NbC (niobium carbide) (No. 216) by GGA-PBEsol -> density 6.328 g/cm³, mean distance to the nearest neighbour 2.075 Å, lattice constant a 4.793 Å, mean distance from the Nb site to its 4 nearest neighbours 2.075 Å [experiment: NbC (fcc, Fm-3m): density 7.84 g/cm³ (from lattice parameter)]
InGaAlSb₃ (No. 156) by GGA-PBEsol -> density 5.181 g/cm³, mean distance to the nearest neighbour 2.684 Å, lattice constant a 4.430 Å, lattice constant c 10.88 Å, mean distance from the Sb site to its 4 nearest neighbours 2.716 Å
Pb5Hg3S4Se4 (R3m) by GGA-PBE -> density 6.309 g/cm³, mean distance to the nearest neighbour 2.770 Å, lattice constant a 4.370 Å, lattice constant c 99.41 Å, mean distance from the Pb site to its 4 nearest neighbours 2.932 Å
ordered Mg₀.₅Zn₀.₅TiO₃ (No. 15) by r²SCAN -> density 3.808 g/cm³, mean distance to the nearest neighbour 1.855 Å, lattice constant a 9.402 Å, lattice constant b 10.01 Å, lattice constant c 5.679 Å, β of the conventional cell 113.3 °
TiAs (titanium arsenide) (No. 225), (001) biaxial strain, ε = -3% by GGA-PBE -> density 6.153 g/cm³, mean distance to the nearest neighbour 2.517 Å, shortest distance from As to its first shell of neighbours 2.517 Å, longest distance from As to its first shell of neighbours 2.616 Å, strain normal to the (001) plane 0.804 %
BaSnZrNbO₆ (No. 99) by GGA-PBE -> density 6.202 g/cm³, mean distance to the nearest neighbour 2.207 Å, lattice constant a 4.154 Å, lattice constant c 8.321 Å, mean distance from the Sn site to its 12 nearest neighbours 2.926 Å
K₄SbVO₆ (No. 143) by GGA-PBE -> density 3.277 g/cm³, mean distance to the nearest neighbour 2.122 Å, lattice constant a 6.170 Å, lattice constant c 6.534 Å, mean distance from the V site to its 3 nearest neighbours 1.706 Å
B2 cobalt aluminide (No. 221) by GGA-PBEsol -> density 6.296 g/cm³, mean distance to the nearest neighbour 2.451 Å, lattice constant a 2.830 Å, mean distance from the Al site to its 12 nearest neighbours 2.577 Å [experiment: density 6.04 g/cm³ (given as specific gravity), a = 2.86 Å]
MgSnBi₂ (No. 160) by GGA-PBE -> density 6.066 g/cm³, mean distance to the nearest neighbour 2.902 Å, lattice constant a 4.843 Å, lattice constant c 22.68 Å, mean distance from the Mg site to its 4 nearest neighbours 2.875 Å
CuBiO₂ (No. 166) by GGA-PBE -> density 9.282 g/cm³, mean distance to the nearest neighbour 2.379 Å, lattice constant a 3.572 Å, lattice constant c 14.79 Å, mean distance from the Cu site to its 6 nearest neighbours 2.355 Å
fluorite cadmium fluoride (No. 225) by r²SCAN -> density 6.385 g/cm³, mean distance to the nearest neighbour 2.333 Å, lattice constant a 5.388 Å, mean distance from the Cd site to its 8 nearest neighbours 2.333 Å [experiment: density 6.34 g/cm³ (fluorite, single crystal, 297.65 K), a = 5.4 Å (fluorite, 298 K)]
InBeAs (P63/mmc) by GGA-PBE -> density 5.231 g/cm³, mean distance to the nearest neighbour 2.581 Å, lattice constant a 3.820 Å, lattice constant c 9.984 Å, mean distance from the In site to its 12 nearest neighbours 3.331 Å